Calculated properties

r2SCAN+rVV10 gives Au₂Br₂Cs₃K [P4/mmm] a magnetic moment of 0.00 μB/atom. r2SCAN meta-GGA gives Bi₄O₇ [P1̄] a volume of 15.6 Å³/atom. When it is measured, the volume is 15.47 Å³/atom (diffraction). r2SCAN meta-GGA gives Ga₄N₆Zn₃ [P6₃mc] a volume of 11.5 Å³/atom. r2SCAN meta-GGA gives BBa₂O₁₂Si₂Y₃ [P2₁/m] a volume of 13.5 Å³/atom. r2SCAN meta-GGA predicts that AlLiS₃Zn [P2₁] has a hole self-trapping energy of 0.04 eV and a depth of the self-trapped hole's level of 0.48 eV. r2SCAN meta-GGA predicts that CoGa₂Ir [P4/mmm] has a largest atomic moment of 1.26 μB, a magnetisation of 0.00 T, a size of the spin polarisation at Fermi level of 0.00 % and a lead of parallel spins over the best other order of -43.5 meV per magnetic atom. r2SCAN+rVV10 gives the (001) surface plane of actinium triiodide (AcI₃) [P2₁/m] a surface energy of 0.10 J/m2. r2SCAN meta-GGA predicts that Gd₃O₁₂Sb₅ [I4̄3m] (remark: the magnetic order is undecided) has a magnetic moment of 0.35 μB/atom.